Computed values

Formula; Space group; Case; observed; Method; Remark; Result
As2Se3; C2/m; neutral Se-site vacancy (site 1 of 3), periodic cell with 30 atoms; -; PBE+D3(BJ); -; "mean outward shift of the defect site's first shell of neighbours -0.134 Å; largest shift of a host atom 0.484 Å"
GaAlAsP; I2_12_12_1; -; -; DFT (r2SCAN); -; "shear modulus (Hill average) 50.18 GPa; Young's modulus (Hill average) 124.9 GPa; energy of mixing from GaAlAs2 and GaAlP2 in the P-4m2 structure 3.464 meV/atom; Poisson's ratio (Hill average) 0.244; Vickers hardness (empirical estimate) 7.577 GPa; longitudinal speed of sound in a polycrystal 6.168 km/s"
MgCdS2; P4/mmm; -; -; HSE03; doubtful: it includes the strain energy of another functional's geometry; energy of mixing from CdS and MgS in the Fm-3m structure 31.61 meV/atom
beta-BeO(001); -; 4.0 Å thick; bulk BeO (P63mc): band gap 10.59 eV (ground-state structure, not zinc-blende); GLLB-SC; -; calculated band gap 9.4 eV
InAlO3; R3c; (11-20) surface, 10.3 Å film; -; PBEsol+D3; doubtful: it includes the strain energy of another functional's geometry; surface energy 1.8 J/m²
NiO; Fm-3m; (001) surface, 6.3 Å film; -; DFT (PBE); "not the ground state; doubtful"; net magnetic moment 0.8 μB per atom
MnFe2Co; Imm2; -; -; MEAM (force field); -; lowest optical phonon at the zone centre (negative if imaginary) 86.25 cm⁻¹
ZnCd2Hg3S3Te3; Cm; (010) surface, 6.5 Å film; -; DFT (r2SCAN); -; "mean distance to the nearest neighbour 2.520 Å; distance between the film's outermost nuclei 4.712 Å; shortest distance between two atoms 2.367 Å"
Na3Cl2Br; I4/mmm; neutral Cl-site vacancy, periodic cell with 30 atoms; -; PBEsol+D3; -; "net spin moment of the cell 1 μB; largest spin moment on one atom 0.149 μB"
Sr3ZrSn2O9; Cmmm; -; -; MACE-MPA-0 (machine-learned potential); -; volume 14 Å³ per atom
SnPt3S3Se3Te2; Pm; -; -; DFT (PBEsol); -; density of states within about 0.4 eV of the Fermi level 0.194 states/eV per atom
beta-GaS; P63/mmc; sheet, 1 layer; -; PBE+D3(BJ); -; formation energy -0.7 eV per atom
bcc Fe; Im-3m; Zn substituting for Fe, 1 in 32; -; SevenNet-0 (machine-learned potential); -; substitution energy -0.3 eV
GaSe; P-6m2; 2D form, thickness of 2 layers; bulk GaSe (2H epsilon layered hexagonal, P-6m2): smallest direct gap 2.02 eV (300 K, optical absorption); HSE06@PBE; -; calculated smallest direct gap 2.274 eV
HfSiO4; Pmn21; -; HfSiO4 (I41/amd): formation enthalpy -2050 kJ/mol, or -3.542 eV/atom (powder, 298 K, drop solution calorimetry); DFT (PBE); doubtful: it includes the strain energy of another functional's geometry; formation energy -3.0 eV per atom
Ga6AsP2Sb3(10-10); P31m; 18.7 Å thick; -; DFT (LDA); doubtful: it includes the strain energy of another functional's geometry; surface energy 0.5 J/m²
TiZr2SiO8; C2/m; -; -; DFT (r2SCAN); -; hole mass (harmonic mean over directions) 2.044 m_e
CoRuGeSi(110); P4mm; 8.8 Å thick; -; DFT (PBEsol); -; "mean distance to the nearest neighbour 2.334 Å; distance between the film's outermost nuclei 7.017 Å; shortest distance between two atoms 2.233 Å"
PdAu2(001); I4/mmm; 11.8 Å thick; -; DFT (PBEsol); -; density of states within about 0.2 eV of the Fermi level 0.446 states/eV per atom
In3Ga2P3As2(11-20); R3m; 8.2 Å thick; -; PBE+D3(BJ); doubtful: it includes the strain energy of another functional's geometry; surface energy 0.7 J/m²
ScAl3N4(11-20); P3m1; 6.4 Å thick; -; hybrid DFT (HSE06); -; calculated band gap 3.7 eV
InGaSe2; P-6m2; Pb on the In site, substituted fraction x = 1/8; -; PBE+D3(BJ); -; "lattice constant a 3.919 Å; lattice constant c 16.32 Å; mean distance from the doped site to its 4 nearest neighbours 2.828 Å; change in volume per atom 1.359 %"
LiCa2Tl; Fm-3m; Mg on the Tl site, substituted fraction x = 1/8; -; DFT (PBEsol); -; density of states within about 0.4 eV of the Fermi level 0.599 states/eV per atom
Ru2FePb(110); Fm-3m; 11.0 Å thick; -; LDA (VWN); -; "density of states within about 0.2 eV of the Fermi level 1.117 states/eV per atom; spin polarisation near the Fermi level 24.55 %; largest spin moment on one atom 3.103 μB"